Q: What does DFT-PBE give for Ni-site Co (next to 4 Pt and 6 Si) in Pt4Ni4Ge3Si5 [#6] (1 in 8)?
A: The density of electronic states g(E) within roughly 0.4 eV on either side of the Fermi level is 0.275 states/eV per atom.

Task: estimate the DFT-PBEsol result for an ultrathin sheet of Bi2BrCl5 (remark: doubtful).
Answer: electron affinity (EA) 4.34 eV

Q: What does SevenNet-l3i5 (machine-learned potential) give for WC-type niobium mononitride?
A: The volume per atom is 11.1 Å³ per atom.
In the lab, NbN (P-6m2) shows a volume of 10.44 Å³/atom (diffraction).

Task: estimate the PBE+D3(BJ) result for Pt-site In (next to 3 Se and 3 Te) in a sheet of Pt2SSe2Te (1 in 8).
Answer: a-axis lattice constant 3.778 angstrom, out-of-plane distance between the outermost atoms 7.838 angstrom, average distance from the dopant site to its 6 nearest neighbors 2.808 angstrom and ΔA_atom/A_atom 0.386 %

Task: estimate the DFT-PBEsol result for a neutral missing W atom in C15 HfW2 (24-atom cell, W-rich).
Answer: ΔE_f 4.13 eV

Task: estimate the DFT-PBEsol result for the (110) surface of rock-salt ScN [Fm-3m] (7.9 Å film).
Answer: average nearest-neighbour interatomic distance 2.145 angstrom, film thickness measured between the outermost atomic centers 6.141 angstrom and min. internuclear distance 2.115 angstrom

Task: estimate the HSE06@PBE result for a (100)-oriented α-cadmium sulphate surface [#31] (6.6 Å film).
Answer: ionization potential (IP) 8.95 eV

Task: estimate the AM05 result for CoPt [#51].
Answer: magnetization M 1.15 μB/atom
Experiment gives CoPt (CuAu type, P4/mmm) a saturation moment per atom of 1 μB (0 K, ordered state).

Task: estimate the DFT-PBEsol result for CrFe2 [#69] (remark: not the ground state).
Answer: a-axis lattice constant 2.833 angstrom, b lattice parameter 3.887 angstrom, c 11.83 angstrom, D_calc 8.345 g/cm^3, average nearest-neighbour interatomic distance 2.405 angstrom and min. internuclear distance 2.405 angstrom

Task: estimate the DFT (r2SCAN) result for a (001)-oriented surface of TiSe (titanium monoselenide) [#62] (9.4 Å film).
Answer: work function φ 3.98 eV

Task: estimate the DFT-PBEsol result for a (010)-oriented NiCu4Al5 surface [#8] (6.1 Å film).
Answer: work function φ 4.71 eV

Q: What does DFT-PBEsol give for InAl3As4 [I4/mmm]?
A: The volume per atom is 19.4 Å³ per atom.

Q: What does vdW-DF-cx give for Si9C8As [#8] (middle pair)?
A: The theoretical largest energy gap near the Fermi level is 1.505 eV and the theoretical electronic gap between occupied and empty levels is 0.000 eV.

Q: What does RPBE give for S-site P (site 1 of 2) in WSeS (tungsten sulfoselenide) [#12] (1 in 8)?
A: The theoretical largest energy gap near the Fermi level is 0.649 eV and the theoretical electronic gap between occupied and empty levels is 0.000 eV.
When WSeS (P3m1) is measured, the optical gap is 1.84 eV (film, 1 layer, photoluminescence band centre).

Task: estimate the DFT-PBE result for In4AsPSb2 [#6] (remark: doubtful).
Answer: Debye temperature Θ_D from the average sound velocity 218.6 K

Task: estimate the vdW-DF-cx result for an ultrathin sheet of WMo3SeTe7 [#6] (2 layers).
Answer: density of electronic states g(E) within roughly 0.2 eV on either side of the Fermi level 0.297 states/eV per atom

Task: estimate the PW91 result for a (001)-oriented surface of erlichmanite (osmium disulfide) (11.3 Å film) (remark: doubtful: it includes the strain energy of another functional's geometry).
Answer: surface energy per unit area 1.32 J/m²

Q: What does DFT-PBEsol give for Mo (molybdenum)?
A: The volume per atom is 15.3 Å³ per atom.
When it is measured, the volume is 15.57 Å³/atom (diffraction).

Task: estimate the DFT-PBE result for Au-site In in B2 AuZn (6.25% In).
Answer: density of electronic states g(E) within roughly 0.4 eV on either side of the Fermi level 0.244 states/eV per atom

Task: estimate the DFT-PBEsol result for a (10-10)-oriented surface of SiC (silicon carbide) [#194] (9.9 Å film).
Answer: density of electronic states g(E) within roughly 0.2 eV on either side of the Fermi level 0.407 states/eV per atom

Q: What does DFT-PBEsol give for a (110)-oriented PtCu3 surface [#47] (4.3 Å film)?
A: The work function φ is 5.20 eV.

Task: estimate the PET-MAD-S 1.6 (machine-learned potential) result for Mg3SbAsP4 [#215].
Answer: formation energy from the elements -0.18 eV per atom

Task: estimate the PBE+D3(BJ) result for GeSiN2O [P21] (remark: doubtful: it includes the strain energy of another functional's geometry).
Answer: formation energy from the elements -1.11 eV per atom

Task: estimate the rev-vdW-DF2 result for LaAl2Ge2 [#164].
Answer: density of electronic states g(E) within roughly 0.4 eV on either side of the Fermi level 0.337 states/eV per atom

Q: What does DFT-PBEsol give for a (001)-oriented Fe3Co2 surface [#139] (14.1 Å film)?
A: The work function φ is 4.05 eV.

Task: estimate the PBE0 result for a neutral missing N atom (site 5 of 8) in GeSi2N4 [#6] (28-atom cell).
Answer: theoretical largest energy gap near the Fermi level 1.823 eV and theoretical electronic gap between occupied and empty levels 0.000 eV

Q: What does HSE06@PBE give for a (001)-oriented surface of LiMgN (lithium magnesium nitride) [#62] (10.0 Å film)?
A: The theoretical bandgap is 1.28 eV.
In the lab, bulk LiMgN (alloy, Fm-3m) shows a band gap of 3.2 eV (photoacoustic spectroscopy).

Q: What does DFT (r2SCAN) give for a (110)-oriented Rb2ClI surface [#123] (5.8 Å film)?
A: The surface energy per unit area is 0.15 J/m².

Task: estimate the DFT-PBEsol result for Co3Ni3Sn4Te2S2 [Cm].
Answer: formation energy from the elements -0.26 eV per atom

Task: estimate the PBE+rVV10L result for O-site N (next to 3 In and 1 Mg) in InGaMgO4 [#160] (6.25% N).
Answer: total magnetic moment per cell 0.999 μB and largest local spin magnetic moment μ_spin 0.423 μB

Q: What does r2SCAN+D3(BJ) give for an ultrathin sheet of BiSbTe3 [#166] (2 layers)?
A: The electron affinity (EA) is 4.24 eV.

Q: What does DFT-PBE give for neutral Pt on the Ru site in RuPt4 [#139] (25-atom cell)?
A: The density of electronic states g(E) within roughly 0.4 eV on either side of the Fermi level is 1.355 states/eV per atom.